Simulation summary

[GGA-PBEsol] tetragonal Ti3Pt4 [I4/mmm], under uniaxial strain of -0.8% in the [100] direction: volume per atom = 15.5 Å³/atom
[PBEsol+DMFT] orthorhombic Cr2MoFe6Si3 [Immm]: computed bandgap energy = 0.00 eV
[GGA-PBEsol] tetragonal ordered K0.5Rb0.5CaAs0.5Sb0.5 [P4mm]: electron effective mass = 0.23 m_0
[SOGGA] orthorhombic Hf2WAu [Cmmm]: density of states within about 0.4 eV of the Fermi energy = 0.754 states/eV per atom
[r²SCAN] Bi2O2Te [I4/mmm], +0.8% biaxial strain in the (110) plane: a-axis lattice constant = 3.995 angstrom, c lattice constant = 12.89 angstrom, theoretical density = 9.320 g/cm3, average nearest-neighbour interatomic distance = 2.565 angstrom, shortest O–X distance (X in the first shell) = 2.345 angstrom, longest O bond length in the first coordination shell = 2.345 angstrom [measured: unstrained Bi2O2Te (tetragonal layered, I4/mmm): a = 3.98, c = 12.7 Å]
[AM05] CaHfSe3 [P-1] (remark: doubtful): electron effective mass = 0.30 m_0
[HSE] Ca2PtP [Amm2]: B_0 = 63 GPa
[GGA-PBEsol] tetragonal Ba2AuAlO4 [P4/mmm]: volume per atom = 15.3 Å³/atom
[GGA-PBEsol] Cs4RbCuO2Se [P4/mmm]: electron effective mass = 0.46 m_0
[r²SCAN] monoclinic NaIn2GaI4 [P2/m]: a-axis lattice constant = 8.224 angstrom, lattice parameter b = 4.735 angstrom, c lattice constant = 8.394 angstrom, theoretical density = 4.458 g/cm3, average nearest-neighbour interatomic distance = 3.326 angstrom, lattice angle β of the conventional cell = 109.0 °
[GGA-PBEsol] triclinic CaZrPbO5 [P-1], under uniaxial strain of +1.2% in the [100] direction: wavenumber of the lowest-lying optical phonon at the Brillouin zone centre (negative if imaginary) = 63.86 cm^-1, one-third of the trace of the high-frequency dielectric tensor = 5.380, directionally averaged long-wavelength refractive index = 2.319
[rSCAN] cubic TaCu3 [Fm-3m]: heat of formation = 0.13 eV atom⁻¹
[HSE] cubic MnFePdGa [F-43m]: computed bandgap energy = 0.00 eV
[PET-MAD-S 1.6+D3(BJ) (machine-learned potential)] trigonal Sr2TeI2 [P-3m1]: elastic stiffness coefficient c44 = 8.00 GPa, ν_H = 0.280
[GFN1-xTB (tight binding)] zinc-blende Si0.5Ge0.5, under an applied pressure of 6 GPa: volume per atom = 21.7 Å³/atom
[LDA] tetragonal BeZnSe2 [P-4m2]: volume per atom = 19.0 Å³/atom
[PBEsol+DMFT] hexagonal AgCuMn2O4 [P-6m2] (remark: not the ground state): maximum long-time d-shell magnetic moment in the paramagnetic phase = 3.885 μ_B, largest unscreened (instantaneous) d-shell local moment = 3.966 μ_B
[vdW-DF-cx] rhombohedral SrLaAsS [R3m] (remark: without LO-TO splitting): highest optical phonon frequency at Γ = 213 cm^-1
[GGA-PBEsol] monoclinic Ga2AlB2N5 [Cm]: computed minimum direct band gap = 2.435 eV
[r2SCANh] hexagonal CsTlY2Se4 [P-6m2]: computed bandgap energy = 2.46 eV
[rev-vdW-DF2] TiSiC2 [R3m]: computed minimum direct band gap = 1.120 eV
[SevenNet-0 (machine-learned potential)] rhombohedral Ba2ScRuO6 [R-3m], in the unit cell of Ba2LaRuO6 (remark: without LO-TO splitting): highest optical phonon frequency at Γ = 566 cm^-1
[B1WC] monoclinic CsZnInBr4Cl2 [C2] (remark: doubtful: it includes the strain energy of another functional's geometry): ΔH_mix relative to CsZnInCl6 (P312) and CsZnInBr6 (P312) = 0.512 meV atom⁻¹
[r²SCAN] hexagonal TiS [P-6m2]: density of states within about 0.2 eV of the Fermi energy = 0.163 states/eV per atom, Fermi velocity averaged over the Fermi surface = 2.416 10⁵ m/s
[r2SCAN+D4] tetragonal CsRbCaH4 [I4mm] (remark: without LO-TO splitting): highest optical phonon frequency at Γ = 1112 cm^-1
[LDA] monoclinic Ba2Sb2O5 [P21/c]: volume per atom = 16.7 Å³/atom
[r²SCAN] tetragonal Mg4AuGa [I422], in the unit cell of Mg4CuGa: average nearest-neighbour interatomic distance = 2.731 angstrom, ⟨d⟩ from the Au site to its 10 NNs = 2.760 angstrom
[LDA] tetragonal Nb6TaZn [I4/mmm]: density of states within about 0.2 eV of the Fermi energy = 1.229 states/eV per atom
[HISS] Ta2ZnAl [Amm2]: computed bandgap energy = 0.00 eV
[r²SCAN] Ti3Zr [Cmmm], on the lattice of Sc3Zr (remark: doubtful): net magnetization = 0.24 μB/atom
[r2SCAN+rVV10] cubic PdSn [P213]: volume per atom = 18.4 Å³/atom [measured: PdSn (Pnma): volume 18.74 Å³/atom (diffraction)]
[r²SCAN] rhombohedral CaTiO3 [R-3]: static k value = 18.1 [measured: CaTiO3 (Pnma): static permittivity 160 (ceramic, microwave frequency)]